Computed values

Cd<sub>3</sub>Hg<sub>5</sub>S<sub>7</sub>Se (space group P3m1); B3LYP; calculated smallest direct gap 0.646 eV
SnIBr2 (space group C2/m), -1% biaxial strain in the (001) plane; rev-vdW-DF2; calculated smallest direct gap 1.646 eV
Sn<sub>2</sub>SBr<sub>2</sub> (space group R-3m); HSE06; calculated smallest direct gap 1.251 eV
Ge (space group P4<sub>3</sub>2<sub>1</sub>2), +3% biaxial strain in the (100) plane, other dimensions held; revPBE0; calculated smallest direct gap 1.331 eV; median energy of the optical transitions 3.308 eV
ZrSn<sub>2</sub>S<sub>4</sub>Se<sub>2</sub> (space group Cm); r2SCAN+D3(BJ); calculated smallest direct gap 1.238 eV
HfV<sub>3</sub>O<sub>6</sub> (space group R-3), -0.8% biaxial strain in the (0001) plane; HSE06; calculated smallest direct gap 2.374 eV; energy relative to the unstrained cell 1.475 meV/atom; mean in-plane stress, positive in tension -2.326 GPa
alpha-PbO (space group P4/nmm), +1% uniaxial strain along [100]; MN15; calculated smallest direct gap 4.942 eV; vs experimental value: unstrained PbO (P4/nmm): smallest direct gap = 2.84 eV (300 K, optical absorption)
Bi2YS4Cl (space group C2/m), on the lattice of Bi2InS4Cl; DSH; calculated smallest direct gap 3.069 eV